DFT results

| Compound | Space group | System | Functional | Average volume per atom [A^3/atom] | experiment |
|---|---|---|---|---|---|
| orthorhombic TaWMo | Fmm2 | - | PET-OMat-S (machine-learned potential) | 17 | - |
| cubic NiSi2 (nickel disilicide) | Fm-3m | -1.5% axial strain in the [001] direction | PET-OMAD-S (machine-learned potential) | 13 | unstrained NiSi2 (Fm-3m): volume 13.17 Å³/atom (diffraction) |
| tetragonal PbBiSbTe4 | I-4m2 | - | DFT-r2SCAN | 36 | - |
| rhombohedral Pb3CdSe2Te2 | R3m | - | DFT-PBEsol | 29 | - |
| hexagonal ZrSiC2 | P63mc | - | DFT-PBEsol | 13 | - |
| GaAlN2 | P3m1 | P3m1 order with 25% unlike pairs | DFT-PBE | 11 | - |
| orthorhombic Tl4Cl3Br | Pmmm | - | MACE-MPA-0 (machine-learned potential) | 31 | - |
| trigonal Zn2MgBr6 | P-3m1 | - | PET-OMAD-S (machine-learned potential) | 28 | - |
| monoclinic HfTiSi2 | P21/m | (001)-plane biaxial strain: -1.2% | PET-OMat-S (machine-learned potential) | 16 | - |
| monoclinic Co3Ni3GeSi2 | Pm | - | DFT-PBEsol | 11 | - |
| tetragonal Ga3AsSb2 | I-4m2 | - | DFT-r2SCAN | 27 | - |
| orthorhombic SnSi3Ge4 | Amm2 | (010)-plane biaxial strain: -3% | DFT-PBE | 23 | - |
| LiAsBr4 | C2/m | - | PET-OMAD-S+D3(BJ) (machine-learned potential) | 24 | - |
| monoclinic Ti7NiSi8 | Cm | - | SevenNet-l3i5 (machine-learned potential) | 15 | - |
| delta′-dititanium nitride | - | (001)-plane biaxial strain: -1% | DFT-PBEsol | 12 | unstrained Ti2N (I41/amd): volume 12.58 Å³/atom (diffraction) |
| monoclinic SiBr3 (hexabromodisilane) | C2/m | - | r²SCAN+D3(BJ) | 34 | volume 33.76 Å³/atom (173 K, diffraction) |